Computed values

Formula & Symmetry & Case & Method & Remark & Result & experiment \\
\hline
r-BN & R3m & +1% uniaxial strain along [11-20] & HSE06+BSE & - & binding energy E$_b$ of the lowest-energy direct exciton 0.826 eV; optical gap (lowest bright exciton) 5.139 eV; 589 nm refractive index with excitonic contributions included 2.214 & unstrained BN (hBN, P63/mmc): exciton binding energy 149 meV (single crystal, optical absorption and cathodoluminescence); unstrained BN (phase not stated): refractive index 2.1 (long-wavelength electronic limit) \\
RbCaCO3F & P-6m2 & - & LDA & - & E$_f$ -2.69 eV atom⁻¹ & - \\
Ba$_2$SH$_2$ & I4/mmm, No. 139 & - & PBEsol & without LO-TO splitting & highest-frequency Γ mode without LO–TO splitting 897 cm^-1 & - \\
La$_2$Au & R$\bar{3}$m, No. 166 & with the lattice vectors of La$_2$Rh & PBEsol & doubtful: it relaxed to a cell whose proportions differ from the given one's by over 8% & DOS within ~0.2 eV of E$_F$ 1.075 states/eV per atom; ⟨v$_F$⟩ 3.506 10⁵ m/s; ħω_p (directional average) 3.967 eV; bare in-plane plasma frequency ω$_p$,ab 3.827 eV; c-axis Drude plasma frequency 4.234 eV; ⟨ρλ⟩ (orientational average) 13.64 10⁻¹⁶ Ω m² & - \\
thallium bismuth sulfide (TlBiS$_2$) & R$\bar{3}$m, No. 166 & - & PBEsol & - & mean κ$_{lat}$ (T = 300 K) 1.293 W/mK; lattice thermal conductivity κ$_⊥$ (normal to c) at 300 K 1.399 W/mK; lattice thermal conductivity κ$_L$ along c at 300 K 1.082 W/mK; orientation-averaged phonon thermal conductivity at 300 K for isotopically pure material 1.294 W/mK & thermal conductivity 0.875 W/(m K) (300 K) \\
hexagonal zinc telluride & P6$_3$mc, No. 186 & - & PET-MAD-S 1.6 (machine-learned potential) & - & V/N 28.5 Å³/atom & volume 27.59 Å³/atom (diffraction) \\
Al$_2$S$_2$Se & I4$_1$md, No. 109 & with the lattice vectors of Ga$_2$S$_2$Se & r2SCAN & - & calculated energy gap 3.38 eV & - \\
Bi$_2$STeCl$_2$ & P3m1, No. 156 & +2% strain applied along the [0001] axis & PET-MAD-S 1.6+D3(BJ) (machine-learned potential) & - & lowest ω$_{opt}$(Γ) (< 0 if imaginary) 20.11 cm^-1 & - \\
Ga3Al2Bi4Sb & P1 & - & PBEsol & - & DOS within ~0.4 eV of E$_F$ 0.066 states/eV per atom; highest Γ-point phonon frequency of the simulation cell 287.1 cm^-1; Ga$_3$Al$_2$Sb$_5$–Ga$_3$Al$_2$Bi$_5$ mixing energy (C2 endmembers as reference) 3.752 meV per atom & - \\
HfZrGe$_2$As$_2$ & P4mm, No. 99 & - & SevenNet-l3i5 (machine-learned potential) & - & E$_f$ -0.73 eV atom⁻¹ & - \\
KSnS$_3$ & P$\bar{1}$, No. 2 & ε$_{biax}$ = -3% in the (001) plane & r2SCAN & - & lattice parameter a 6.441 Å; lattice parameter b 6.497 Å; lattice constant c 7.796 Å; density ρ 3.112 g/cm³; average nearest-neighbor distance 2.522 Å; d$_{min}$(S–first shell) 2.092 Å & - \\
HfMo$_4$ & R$\bar{3}$m, No. 166 & - & HISS & - & DOS within ~0.2 eV of E$_F$ 0.345 states/eV per atom & - \\
Sn$_4$ZnTe$_5$ & I4, No. 79 & - & PET-OMat-S (machine-learned potential) & without LO-TO splitting & highest-frequency Γ mode without LO–TO splitting 139 cm^-1 & - \\
PdNi$_2$Sn$_4$ & R$\bar{3}$m, No. 166 & under an applied pressure of 4 GPa & r2SCAN & without LO-TO splitting & highest-frequency Γ mode without LO–TO splitting 230 cm^-1 & - \\
ZrV$_2$C$_2$ & R$\bar{3}$m, No. 166 & - & r2SCAN+SOC & - & E$_f$ -0.65 eV atom⁻¹ & - \\
tantalum nitride (TaN) & Pm$\bar{3}$m, No. 221 & with the lattice vectors of WN & r2SCAN & - & average nearest-neighbor distance 2.054 Å; avg. NN distance at the Ta site (4 neighbors) 2.054 Å & - \\